U3Ga5 (Cmcm): calculated and measured properties

### Density
| source | value | notes |
|---|---|---|
| r²SCAN | 10.31 g/cm³ | calculated |
| lab | 10.726 g/cm³ | Pu3Pd5 type, nearly single-phase sample |

### Volume
| source | value | notes |
|---|---|---|
| r²SCAN | 21.4 Å³/atom | calculated |
| lab | 20.88 Å³/atom | diffraction |